## cobalt hydroxyfluoride [Pnma]
DFT-r2SCAN results
formation energy: -1.5 eV/atom

## KYSn [P4/nmm]
DFT-r2SCAN results
formation energy: -0.5 eV/atom

## Ag2Fe3O2F7 [Ima2]
r2SCAN+U results
formation energy: -2.0 eV/atom

## Cr3ReO8 [Cmmm], double counting: following, kelvin: 600
PBEsol+DMFT at 600 K results
magnetic ions' share of the states at the poorer edge of the gap by DMFT, taken as 0 if there is no gap or a wide band sets it: 14 %
mean lasting moment of the Cr atoms by DMFT: 2.9 μB

## InTeF7 [P21]
r2SCAN+rVV10 results
formation energy: -2.5 eV/atom

## ScMoO4(IO3) [P-1]
DFT-HSE06 results
calculated band gap: 4.9 eV

## Ra2MgUO6 [Fm-3m]
DFT-HSE06 results
formation energy: -3.1 eV/atom

## MgVN2 [P63/mmc]
DFT-r2SCAN results
formation energy: -1.2 eV/atom

## NiNbSe3 [P21/m]
r2SCAN+rVV10 results
density: 6.21 g/cm³
energy above competing phases: 48 meV/atom
cohesive energy: 4.68 eV/atom
states at Fermi level: 0.63 per eV per atom

## Si4B2O11 [C2]
r2SCAN+rVV10 results
volume: 13 Å³/atom

## TaCoP [Pnma]
r2SCAN with spin-orbit coupling in second variation results
orbital moment of the most magnetic atom in r2SCAN: 0.044 μB

## Fe5B3 [I4/mcm]
DFT-r2SCAN results
magnetic moment: 1.4 μB/atom

## Sr2RhC2 [P-3m1]
DFT-r2SCAN results
magnetic moment: 0.0 μB/atom

## Li3ZnInSi2 [R3m]
DFT-HSE06 results
calculated band gap: 0.3 eV

## uranyl difluoride [R-3m]
r2SCAN+D4 results
magnetic moment: 0.0 μB/atom

## nickel(I) iodide [F-43m]
r2SCAN+rVV10 results
formation energy: 0.1 eV/atom

## LiNbO3-type LiOsO3 [R3c]
DFT-HSE06 results
largest atomic moment: 1.23 μB
magnetisation: 0.00 T

## K3PdP2I [P21/m], gap: HSE06, wavelength: 589, thickness: 500
an independent-particle absorption spectrum (r2SCAN+rVV10, shifted to HSE06's gap) results
calculated height of the onset of absorption above the band gap: 0.46 eV
refractive index at 589 nm: 2.94
birefringence at 589 nm: 1.033

## Cs2TlCuF6 [Fm-3m]
DFT-r2SCAN results
density: 5.86 g/cm³
cohesive energy: 3.64 eV/atom

## Na2NiFeO4 [P-1]
DFT-r2SCAN results
formation energy: -1.6 eV/atom

## CaMn3Te4 [Fdd2]
a study of an altermagnet's splitting in HSE06 (with r2SCAN+rVV10's k-mesh correction) results
remark: from a coarse k-mesh
mean altermagnetic splitting in HSE06: 0.108 eV

## Rb2Si2O5 [P21/c]
r2SCAN+rVV10 results
calculated band gap: 4.9 eV

## SrCrMoO7 [C2/m]
DFT-r2SCAN results
volume: 17 Å³/atom

## neodymium sesquitelluride [Pnma]
HSEsol results
remark: 4f levels left out
calculated band gap: 0.3 eV
experiment: Nd2Te3 (phase not stated): band gap 0.8 eV

## Na2Li3B5O10 [P21/c]
DFT-r2SCAN results
density: 2.41 g/cm³
energy above competing phases: 27 meV/atom
cohesive energy: 5.80 eV/atom

## potassium monoferrite [I-42d]
DFT-PBE results
volume: 16 Å³/atom
experiment: KFeO2 (Pbca): volume 15.55 Å³/atom (diffraction)

## CoPtO3 [Fdd2]
r2SCAN+U results
largest atomic moment: 2.59 μB
magnetisation: 0.59 T
lead of parallel spins over the best other order: 2 meV per magnetic atom

## LiBeBO3 [P1]
DFT-HSE06 results
calculated band gap: 8.3 eV

## Y2Th4O11 [Cm]
DFT-r2SCAN results
volume: 15 Å³/atom

## AuInSe2 [Ibam]
DFT-HSE06 results
calculated least direct gap: 2.10 eV

## Ti3CN [Imm2]
DFT-r2SCAN results
shear modulus: 142 GPa
Young's modulus: 344 GPa

## Li2TiGeO5 [P4/nmm]
DFT-r2SCAN results
shear modulus: 57 GPa
Young's modulus: 144 GPa